DFT results

[HSE] Zr3TiO8 (P-43m), at 5 GPa: lattice constant a = 5.028 Å, density = 5.871 g/cm³, mean distance to the nearest neighbour = 1.985 Å, shortest distance from O to its first shell of neighbours = 1.846 Å, longest distance from O to its first shell of neighbours = 2.084 Å, change in volume = -2.041 %
[r²SCAN] Ga2 Ir1 O6 (Pnnm, no. 58), +1% [100] uniaxial strain: lattice constant a = 4.546 Å, lattice constant b = 5.158 Å, lattice constant c = 8.333 Å, density = 7.269 g/cm³, mean distance to the nearest neighbour = 1.933 Å, shortest distance from Ir to its first shell of neighbours = 1.926 Å
[HSE] strontium metavanadate (SrV₂O₆) (P3̄1m, no. 162): lattice constant a = 4.958 Å, lattice constant c = 5.361 Å, density = 4.154 g/cm³, mean distance to the nearest neighbour = 1.931 Å
[HSE] Ca1 Pb2 Sr1 Te4 (P2/m, no. 10): lattice constant a = 8.006 Å, lattice constant b = 4.621 Å, lattice constant c = 8.040 Å, density = 6.227 g/cm³, mean distance to the nearest neighbour = 3.257 Å
[r²SCAN] Ir1 Rh1 V2 (Cmmm, no. 65): lattice constant a = 5.737 Å, lattice constant b = 6.709 Å, lattice constant c = 5.603 Å, density = 12.23 g/cm³, mean distance to the nearest neighbour = 2.481 Å, shortest distance from Ir to its first shell of neighbours = 2.629 Å
[r²SCAN] O6 Pb2 Sc1 Ta1 (P4/mmm, no. 123), at 8 GPa: lattice constant a = 4.004 Å, lattice constant c = 8.070 Å, density = 9.452 g/cm³, mean distance to the nearest neighbour = 2.120 Å, shortest distance from Pb to its first shell of neighbours = 2.678 Å, longest distance from Pb to its first shell of neighbours = 3.016 Å
[r²SCAN] Ca2Zr3O8 (C2/m): lattice constant a = 11.33 Å, lattice constant b = 6.522 Å, lattice constant c = 5.428 Å, density = 4.282 g/cm³, mean distance to the nearest neighbour = 2.121 Å, β of the conventional cell = 111.2 °
[r²SCAN] rock-salt titanium monocarbide (Fm3̄m, no. 225): lattice constant a = 4.333 Å, density = 4.889 g/cm³, mean distance to the nearest neighbour = 2.166 Å, shortest distance from Ti to another atom = 2.166 Å; vs measured: a = 4.329 Å (fcc), density 4.9 g/cm³ (fibre)
[GGA-PBEsol] Fe4 Ni1 Pd3 (I4/mmm, no. 139), +0.8% isotropic strain within the (001) plane: lattice constant a = 3.729 Å, lattice constant c = 14.62 Å, density = 9.821 g/cm³, mean distance to the nearest neighbour = 2.592 Å, shortest distance from Pd to its first shell of neighbours = 2.577 Å, longest distance from Pd to its first shell of neighbours = 2.647 Å
[HSE] Hg1 Mg2 Se4 Zn1 (Cm, no. 8), +1% [100] uniaxial strain: lattice constant a = 14.11 Å, lattice constant b = 4.201 Å, lattice constant c = 7.229 Å, density = 4.970 g/cm³, mean distance to the nearest neighbour = 2.538 Å, shortest distance from Se to its first shell of neighbours = 2.480 Å
[HSE] F6 Ga1 Tl1 (R3̄, no. 148), +1.5% isotropic strain within the (0001) plane: lattice constant a = 5.389 Å, lattice constant c = 13.95 Å, density = 5.511 g/cm³, mean distance to the nearest neighbour = 1.932 Å, shortest distance from Tl to its first shell of neighbours = 2.164 Å, longest distance from Tl to its first shell of neighbours = 2.164 Å
[HSE] In3GaAl3P7 (R3m), +2% biaxial strain in the (0001) plane: lattice constant a = 4.074 Å, lattice constant c = 67.97 Å, density = 3.631 g/cm³, mean distance to the nearest neighbour = 2.422 Å, shortest distance from P to its first shell of neighbours = 2.357 Å, longest distance from P to its first shell of neighbours = 2.560 Å
[HSE06+D3] Mo2 S7 Te1 W2 (P3m1, no. 156), +1.6% [112̄0] uniaxial strain: lattice constant a = 3.183 Å, lattice constant c = 25.43 Å, density = 6.717 g/cm³, mean distance to the nearest neighbour = 2.411 Å, shortest distance from Mo to its first shell of neighbours = 2.371 Å, longest distance from Mo to its first shell of neighbours = 2.676 Å
[HSE06+D3] monosilane (SiH₄) (I4̄3m, no. 217), at 1 GPa: lattice constant a = 4.885 Å, density = 0.915 g/cm³, mean distance to the nearest neighbour = 1.478 Å, mean distance from the Si site to its 4 nearest neighbours = 1.478 Å
[HSE] Ca4 Ge1 S3 Te2 (C2, no. 5), -0.8% [100] uniaxial strain: lattice constant a = 13.14 Å, lattice constant b = 6.067 Å, lattice constant c = 9.338 Å, density = 3.647 g/cm³, mean distance to the nearest neighbour = 2.766 Å, shortest distance from S to its first shell of neighbours = 2.395 Å
[r²SCAN] Pb1 Se1 Sn1 Te1 (Pmmm, no. 47), at 2 GPa: lattice constant a = 6.211 Å, lattice constant b = 6.211 Å, lattice constant c = 6.215 Å, density = 7.377 g/cm³, mean distance to the nearest neighbour = 3.105 Å, mean distance from the Pb site to its 6 nearest neighbours = 3.106 Å
[r²SCAN] Ta3Ti2W3 (Immm): lattice constant a = 3.233 Å, lattice constant b = 4.537 Å, lattice constant c = 18.38 Å, density = 14.66 g/cm³, mean distance to the nearest neighbour = 2.733 Å, shortest distance from W to its first shell of neighbours = 2.681 Å
[r²SCAN] LaIrSbO6 (P312): lattice constant a = 5.304 Å, lattice constant c = 5.164 Å, density = 7.244 g/cm³, mean distance to the nearest neighbour = 2.055 Å
[r²SCAN] indium monotelluride (InTe) (Fm3̄m, no. 225): lattice constant a = 6.232 Å, density = 6.654 g/cm³, mean distance to the nearest neighbour = 3.116 Å, shortest distance from Te to its first shell of neighbours = 3.116 Å, longest distance from Te to its first shell of neighbours = 3.116 Å; vs measured: a = 6.177 Å (298 K); InTe (I4/mcm): density 6.29 g/cm³ (298 K)
[GGA-PBEsol] Ni3 Pt4 Sn1 (I4/mmm, no. 139), FM: lattice constant a = 3.894 Å, lattice constant c = 14.63 Å, density = 16.10 g/cm³, mean distance to the nearest neighbour = 2.627 Å
[r²SCAN] S4 Sn3 Te4 Ti1 (C2, no. 5), -0.75% isotropic strain within the (100) plane: lattice constant a = 12.99 Å, lattice constant b = 7.741 Å, lattice constant c = 7.663 Å, density = 5.189 g/cm³, mean distance to the nearest neighbour = 2.627 Å, shortest distance from S to its first shell of neighbours = 2.405 Å
[r²SCAN] F2 O9 Pb2 Ti4 (C2/m, no. 12), +1% isotropic strain within the (010) plane: lattice constant a = 14.92 Å, lattice constant b = 3.798 Å, lattice constant c = 10.37 Å, density = 6.089 g/cm³, mean distance to the nearest neighbour = 1.996 Å, shortest distance from O to its first shell of neighbours = 1.776 Å; vs measured: F2 O9 Pb2 Ti4 (C2/m): a = 14.63, b = 3.83 Å (powder, synchrotron X-ray Rietveld refinement, on the paper's own axes)
[r²SCAN] Hf1 N1 Zr2 (Immm, no. 71), -0.75% isotropic strain within the (001) plane: lattice constant a = 3.328 Å, lattice constant b = 4.337 Å, lattice constant c = 9.923 Å, density = 8.696 g/cm³, mean distance to the nearest neighbour = 2.218 Å, shortest distance from Zr to its first shell of neighbours = 2.267 Å
[HSE] chalcopyrite magnesium silicon phosphide: lattice constant a = 5.711 Å, lattice constant c = 10.16 Å, density = 2.290 g/cm³, mean distance to the nearest neighbour = 2.320 Å, shortest distance from Si to its first shell of neighbours = 2.247 Å, longest distance from Si to its first shell of neighbours = 2.247 Å; vs measured: a = 5.72, c = 10.12 Å (chalcopyrite, 298 K), density 2.29 g/cm³ (chalcopyrite, from lattice constants)